Calculations on Cd replacing Ga (5-fold site) in Ba2Zn4Ga3Ge (C222) (1 in every 9 substituted) with r²SCAN+rVV10 (remark: doubtful) yield a substitution energy of 0.41 eV.
Calculations on the (100) surface of YFeF6 (C2/m) (5.2 Å film) with HISS yield a net magnetic moment of 0.62 μB per atom.
Experiment gives GaS (R-3m) a = 3.605, c = 23.45 Å (3-layer polytype, powder X-ray diffraction). With r²SCAN+rVV10, we obtain for GaS (R-3m) a lattice constant a of 3.589 Å and a lattice constant c of 23.25 Å.
With DFT (r2SCAN), we obtain for Si replacing Pb (6-fold site) in minium (Pb3O4) (1 in every 12 substituted) a lattice constant a of 8.770 Å, a lattice constant c of 6.399 Å, a mean distance from the doped site to its 6 nearest neighbours of 1.837 Å and a change in volume per atom of -6.344 %.
With DFT-PBEsol, we obtain for neutral Cm replacing Pt in CmPt2 (Fd-3m) (supercell of 24 atoms) a density of states within about 0.4 eV of the Fermi level of 0.693 states/eV per atom, a spin polarisation near the Fermi level of -20.04 %, a net spin moment of the cell of 62.18 μB and a largest spin moment on one atom of 6.643 μB.
Calculations on Sc substituting for Hf in HfMnAu4 (P4/mmm) (1 in 4) with PBEsol+DMFT yield a largest lasting moment of a d shell in the paramagnet of 3.912 μB and a largest instantaneous moment of a d shell of 3.998 μB.
With r²SCAN+rVV10, we obtain for SnPb6GeSe8 (Cm) a hole mass (harmonic mean over directions) of 0.516 m_e, a shear modulus (Hill average) of 12.50 GPa, a Young's modulus (Hill average) of 32.05 GPa, an energy of mixing from Pb3GeSe4 and SnPb3Se4 in the C2/m structure of 0.350 meV/atom and a Poisson's ratio (Hill average) of 0.282.
With hybrid DFT (HSE06), we obtain for Ta replacing Mg in MgV2O4 (I41/amd) (1 in every 4 substituted) (remark: not the ground state; doubtful: it includes the strain energy of another functional's geometry) a substitution energy of 2.87 eV.
With rev-vdW-DF2, we obtain for Ca replacing In in chalcopyrite CuInS2 (I-42d) (1 in every 8 substituted) a theoretical gap between filled and empty levels of 0.000 eV.
Calculations on the (100) face of Fe5Rh (C2/m) (4.3 Å slab) with DFT (r2SCAN) yield a surface energy of 2.59 J/m².
With SCAN+rVV10, we obtain for a neutral H interstitial in Mg3GaSn4 (Pmmm) (supercell of 32 atoms) a density of states within about 0.4 eV of the Fermi level of 0.395 states/eV per atom.
Calculations on Al replacing Sn (site 5 of 5) in Y2Rh3Sn5 (P21) (1 in every 20 substituted) with DFT (LDA) yield a density of states within about 0.4 eV of the Fermi level of 0.457 states/eV per atom.